DFT results

formula, space group, system, experimental value, theory, remark, result
Bi₂Te₂S, R3̄m, +1.6% biaxial strain parallel to (0001), "unstrained Bi2Te2S (R-3m): band gap = 0.22 eV (polycrystal, from the Seebeck coefficient against temperature)", LDA, -, calculated band gap 0.00 eV
Sb₂Se₂Te, R3̄m, +1% biaxial strain parallel to (0001), -, HSE06@PBE, -, calculated band gap 0.43 eV
ScB₃N₄, Pmm2, at p = 1.5 GPa, -, GFN1-xTB (tight binding), -, volume 8.9 Å³ per atom
Cd₂SeS, R3m, -, -, Stillinger-Weber (force field), -, energy relative to the P-4m2 order 1.663 meV/atom
PtTe2, P-3m1, -, -, LDA, -, bulk modulus 72 GPa
MoS2, R3m, on the lattice of MoSe2, "unstrained MoS2 (2H, P63/mmc): hole mass = 0.8 m_e (in the basal plane, 20 K, ARPES)", optB88-vdW, -, hole mass (harmonic mean over directions) 0.808 m_e
Cd₃B₂Pb₃C₂, P6̄m2, at p = 16 GPa, -, PBE, -, volume 17.0 Å³ per atom
LuGa₂AlS₆, R3, -, -, SevenNet-l3i5+D3(BJ) (machine-learned potential), -, bulk modulus 87 GPa
CuAu-I-type Ga₂SbAs, -, -, -, PBEsol, -, lattice constant a 4.167 Å; lattice constant c 5.889 Å; density 5.458 g/cm³; mean distance to the nearest neighbour 2.523 Å
Ga₃N₂Sb, P3m1, -, -, PBE+SOC, doubtful, density of states within about 0.4 eV of the Fermi level 0.207 states/eV per atom
Ti₄NbN₅, C2/m, -, -, PBE, -, energy of formation -1.56 eV per atom
nickel germanate, Fd3̄m, +1.5% biaxial strain parallel to (001), -, PBEsol, -, net moment 0.57 μB per atom
TiTaRu2, P4/mmm, +1% biaxial strain in the (001) plane, -, PBEsol, -, "mean Fermi velocity 3.055 10⁵ m/s; energy relative to the unstrained cell 1.664 meV/atom; mean in-plane stress, positive in tension 1.494 GPa"
ThGa, Pm3̄m, -, -, PBEsol, -, density 10.30 g/cm³; mean distance to the nearest neighbour 3.161 Å; lattice constant a 3.650 Å; shortest distance from Ga to another atom 3.161 Å
YAl3O6, R3, -2.4% uniaxial strain along [0001], -, LDA, -, volume 9.2 Å³ per atom
KLaZr₂O₆, P4/mmm, with the lattice vectors of KLaTi₂O₆, -, PBE0, -, calculated smallest direct gap 5.596 eV
CuPt-ordered InGaSb₂, R3m, at p = 2 GPa, "Ga0.5In0.5Sb (alloy, F-43m) at ambient pressure: band gap = 0.43 eV", B3LYP, -, calculated smallest direct gap 0.551 eV
BaCu2PAs, I4mm, -, -, PBEsol, -, calculated band gap 0.00 eV
GaSbP₂, P4̄m2, -, -, PBEsol, -, energy of formation 0.16 eV per atom
Mg₅Zn₂O₇, C2/m, -, -, TPSS, doubtful: it includes the strain energy of another functional's geometry, energy of formation -2.41 eV per atom
IrPt, Pm-3m, -, -, MACE-MPA-0 (machine-learned potential), -, energy relative to the Cmmm structure 176.1 meV/atom
GeSnSe₄, -, "atomically thin sheet, +1.6% equibiaxial in-plane strain", -, PBE, -, electron affinity 5.62 eV
face-centered cubic erbium, -, "under uniaxial strain of +1.6% in the [001] direction, other dimensions fixed", "unstrained Er (hcp, P63/mmc): ordered moment = 9 μB (for Er, neutron diffraction)", PBEsol, -, "density of states within about 0.2 eV of the Fermi level 8.871 states/eV per atom; spin polarisation near the Fermi level -86.95 %; largest spin moment on one atom 2.336 μB; energy relative to the unstrained cell 0.834 meV/atom; uniaxial stress, positive in tension 0.479 GPa"
ZrTi₃N₄Cl₄, Cmm2, -, -, PET-OMat-S+D3(BJ) (machine-learned potential), -, bulk modulus 48 GPa